ScZrRuRh (F-43m) by DFT-PBEsol -> calculated energy gap 0.00 eV
LaBiAl2O6 (R3, #146) by LDA (VWN) -> calculated energy gap 3.31 eV
TeSe2 (R-3m), +2% biaxial strain in the (0001) plane by revM06 (remark: doubtful) -> calculated energy gap 1.19 eV
Ba2LaFeO6 (Fm-3m, #225), on the lattice of Ba2ScFeO6 by AM05 -> calculated energy gap 0.41 eV
wolframite-type ScNbO4 (P2/c, #13) by DFT-PBEsol -> calculated energy gap 3.54 eV; vs experiment: band gap 4.8 eV (monoclinic wolframite-type, powder, UV-vis diffuse reflectance)
TiWAlC (P-3m1, #164) by DFT-HSE06 -> calculated energy gap 0.00 eV
Ca2GaSi3 (Pmm2, #25) by rev-vdW-DF2 -> calculated energy gap 0.00 eV
tetragonal KN3, -2% uniaxial strain along [100] by evGW0@PBEsol -> calculated energy gap 7.41 eV
LaNi2In (R-3m, #166) by DFT-HSE06 -> calculated energy gap 0.00 eV
Ti4AuSiN2 (P-6m2, #187) by HSE12s+SOC -> calculated energy gap 0.00 eV
In2AlNAs2 (P3m1) by DFT (LDA) -> calculated energy gap 0.00 eV
Mo2Co3Ni (P-6m2, #187) by PBEsol+DMFT -> calculated energy gap 0.00 eV
SnTa2O6 (C2/c, #15) by HSEsol -> calculated energy gap 2.95 eV
NbPtIn (F-43m, #216) by GW (G0W0@r2SCAN) -> calculated energy gap 1.03 eV
RuRh3 (P-6m2, #187) by DFT-HSE06 -> calculated energy gap 0.00 eV
CdLu3N (Pm-3m, #221) by HISS -> calculated energy gap 0.00 eV
BaNbP2O8 (C2/m, #12), +1.5% uniaxial strain along [100] by DFT-HSE06 (remark: doubtful: a missing or small moment may come from starting with too little spin, or none) -> calculated energy gap 0.00 eV
cubic HfV2, on the lattice of TaV2 by DFT (LDA) -> calculated energy gap 0.00 eV; vs experiment: unstrained HfV2 (C15 Laves (MgCu2 type), Fd-3m): band gap 0 eV (a metal, no gap)
CrB-type NbB, +1.5% shear strain between [001] and [010] by r2SCAN+SOC -> calculated energy gap 0.00 eV; vs experiment: unstrained NbB (B_f, Cmcm): band gap 0 eV (a metal, no gap)
Al2TaC3 (P-3m1, #164), -1% biaxial strain in the (10-10) plane by DFT-HSE06 -> calculated energy gap 0.00 eV
YSc3O8 (Cm, #8), +1.6% biaxial strain in the (010) plane, other dimensions held by DFT-r2SCAN -> calculated energy gap 3.85 eV
TlSbTeO6 (P312, #149) by HSEsol -> calculated energy gap 2.90 eV
Li4CaSb2 (R-3m, #166) by DFT-HSE06 -> calculated energy gap 1.20 eV
CrPdFeNi3 (R3m, #160) by DFT-r2SCAN (remark: not the ground state) -> calculated energy gap 0.00 eV